DFT results

Formula, Space group, Case, measured, Theory, Remark, Result
Ba3As2P, "P-62m, No. 189", -, -, PET-OMAD-S+D3(BJ) (machine-learned potential), -, cell volume per atom 32.3 Å^3/atom
rutile SnO2, P42/mnm, -, "electron mobility 240 cm²/(V s) (approximate), electron mobility 260 cm²/(V s) (approximate), electron mobility 240 cm²/(V s) (rutile, single crystal, 300 K, Hall mobility)", PBEsol on HSE06 bands with spin–orbit coupling, -, "orientation-averaged electron mobility at 300 K 376.4 cm² V⁻¹ s⁻¹; μe,ab (300 K) 324.2 cm² V⁻¹ s⁻¹; μe,∥c (300 K) 480.9 cm² V⁻¹ s⁻¹; μe along the stress axis at 300 K 480.9 cm² V⁻¹ s⁻¹; average μe perpendicular to the stress direction at T = 300 K 324.2 cm² V⁻¹ s⁻¹"
LiSe, "P-1, No. 2", -, -, HSE, -, calculated band-gap energy 1.70 eV
ordered Cd0.75Zn0.25Se0.75Te0.25, "Pm, No. 6", under biaxial strain of -2.4% in the (010) plane, -, r2SCAN+SOC, -, calculated lowest direct bandgap 1.082 eV
AlPt, "C2/m, No. 12", -, "AlPt (P213): band gap 0 eV (a metal, no gap)", HISS, -, calculated band-gap energy 0.00 eV
MoMgSrBaO6, "F-43m, No. 216", -, -, r²SCAN, -, static dielectric constant ε0 27.8
SrBa2As2, "P-3m1, No. 164", -, -, N12, -, bulk modulus K 31 GPa
ordered Hf0.75Zr0.25O2, "P-4m2, No. 115", -, -, r²SCAN, without LO-TO splitting, highest Γ-point phonon frequency 672 cm-1
Pd7Al, Fm-3m, on the lattice of Ag7Al, -, r²SCAN, -, average DOS within approximately ±0.2 eV of the Fermi level 1.488 states/eV per atom
Lu4NbV3Si4, I-42m, -, -, GGA-PBEsol, doubtful: two programs disagree under PBEsol, average DOS within approximately ±0.4 eV of the Fermi level 0.799 states/eV per atom
ZnCuPdLa, "R3m, No. 160", -, -, DFT-LDA, doubtful: it includes the strain energy of another functional's geometry, ΔHf -0.43 eV/atom
InAg2LaO4, "P-3m1, No. 164", -, -, GGA-PBEsol, -, lowest Γ-point phonon frequency excluding acoustic modes (imaginary reported as negative) 24.73 cm-1
Sr2TlInCl6, R3, -, -, MACE-MPA-0 (machine-learned potential), -, cell volume per atom 35.2 Å^3/atom
zinc blende Si0.5Ge0.5, -, -, -, HSE, -, cell volume per atom 21.4 Å^3/atom
MoCrLa2O8, "C2, No. 5", +1% axial strain in the [001] direction, -, r²SCAN, doubtful, "energy relative to the unstrained structure 0.264 meV atom⁻¹; σ (uniaxial, tension positive) 0.640 GPa"
CsCl-type ZnLa, -, -, -, r2SCAN+SOC, -, average DOS within approximately ±0.2 eV of the Fermi level 1.014 states/eV per atom; average Fermi velocity 3.964 10⁵ m/s
B4PAsSb2, "Pmm2, No. 25", -, -, GGA-PBEsol, -, lowest Γ-point phonon frequency excluding acoustic modes (imaginary reported as negative) 108.3 cm-1
AgCNS, "Pnnm, No. 58", under biaxial strain of +0.75% in the (001) plane, "unstrained AgCNS (C2/c): highest zone-centre phonon 2150 cm⁻¹ (powder, Raman)", MACE-MPA-0 (machine-learned potential), without LO-TO splitting, highest Γ-point phonon frequency 2147 cm-1
Zn4Mg3Te7, "R3m, No. 160", -, -, HSE, -, calculated lowest direct bandgap 2.295 eV; orientationally averaged effective hole mass (harmonic average) 0.447 m0
PdRhAs, "P4/nmm, No. 129", -, -, HSE, -, calculated band-gap energy 0.00 eV
SnH3Cl, Cmc21, at 4 GPa, -, r2SCAN+D3(BJ), -, calculated lowest direct bandgap 4.799 eV
PbPd5, "C2/m, No. 12", -, -, r2SCAN-L, -, calculated band-gap energy 0.00 eV
ScO2, C2/m, -, -, HSE, -, calculated band-gap energy 5.32 eV
ordered Zn0.2Hg0.8S0.2Se0.8, "Imm2, No. 44", -, -, Stillinger-Weber (force field), without LO-TO splitting, highest Γ-point phonon frequency 405 cm-1